[LAK] As3 In5 N2 (C2), under biaxial strain of -0.5% in the (001) plane: energy relative to the unstrained cell = 0.609 meV/atom, mean in-plane stress, positive in tension = -0.635 GPa
[PBEsol] Co1 Ni6 Pd1 (R-3m), 20 GPa: net moment = 0.64 μB/atom
[Stillinger-Weber (force field)] wurtzite zinc selenide (P63mc): volume = 22.8 Å³/atom; vs experimental value: volume = 22.39 Å³/atom (diffraction)
[PBEsol] In1 O4 Sc1 Zn1 (R3m), under uniaxial strain of -1% in the [11-20] direction: computed smallest direct gap = 1.802 eV
[rev-vdW-DF2] PtSiCSn (P3m1), on the lattice of PbSiCSn: density of states within about 0.2 eV of the Fermi level = 0.229 states/eV per atom
[HSE06] wurtzite AlN (P63mc), on the lattice of WN: computed smallest direct gap = 2.640 eV; vs experimental value: unstrained AlN (hexagonal, P63mc): band gap = 6.28 eV (0 K)
[r²SCAN] HfSi3C2Ge2 (P3m1): density of states within about 0.2 eV of the Fermi level = 0.280 states/eV per atom
[r²SCAN] SnSi4Ge5 (Cm): mean electron mass = 0.24 m_e
[PBEsol] ordered In0.5Ga0.5Se (P4/mmm): volume = 23.2 Å³/atom
[PET-OMAD-S (machine-learned potential)] Ge2 Si2 Ti3 W1 (Pmm2): lowest optical phonon at the zone centre (negative if imaginary) = 102.3 cm⁻¹
[HSE06@PBE] arsenic trichloride (P212121): computed band gap = 4.90 eV
[PET-MAD-S 1.6 (machine-learned potential)] F2 Hf1 Te1 (P4/mmm): volume = 24.0 Å³/atom
[LDA] ordered Ge0.125Si0.875 (P-43m), under biaxial strain of -2.25% in the (001) plane: volume = 19.5 Å³/atom
[HSE06] Sr2ZrSnO6 (I4/m): computed band gap = 5.96 eV
[LAK] Al3 N4 Y1 (Pm-3m), in the unit cell of YSc3N4: computed smallest direct gap = 1.005 eV
[PBE] NbN (Fm-3m) (remark: doubtful: it includes the strain energy of another functional's geometry): energy of formation = -0.99 eV/atom; vs experimental value: NbN (hexagonal): formation enthalpy = -55.9 kcal/mol (298 K)
[PBE] Mg4HfSiO8 (F-43m): volume = 10.9 Å³/atom
[PBE] Cd3 Hg2 S3 Se2 (R3m), -1.5% biaxial strain parallel to (0001), zero out-of-plane strain: lowest optical phonon at the zone centre (negative if imaginary) = 17.38 cm⁻¹
[SevenNet-0 (machine-learned potential)] PbRu3O8 (Cmmm): bulk modulus = 182 GPa
[r2SCAN+rVV10] 2H-tungsten ditelluride (remark: without LO-TO splitting): top optical phonon = 246 cm-1
[PBE] ordered Sr0.75Ca0.25Se (Cmmm), -2.4% biaxial strain parallel to (001), zero out-of-plane strain: lowest optical phonon at the zone centre (negative if imaginary) = 65.53 cm⁻¹
[GW (G0W0 from PBE)] ordered Hf0.5Ti0.5O2 (P4/nbm), Pban starting model: computed band gap = 4.81 eV; vs experimental value: Hf0.5Ti0.5O2 (orthorhombic, Pbcn): optical gap = 3.42 eV (film, annealed, indirect allowed transition, XPS Hf:Ti 0.38:0.62, optical absorption)
[HSE06] O6 Sn2 Ti1 Zr1 (Fm-3m): computed band gap = 2.69 eV
[r²SCAN] LaCuOS (P4/nmm): volume = 16.9 Å³/atom; vs experimental value: volume = 17.00 Å³/atom (diffraction)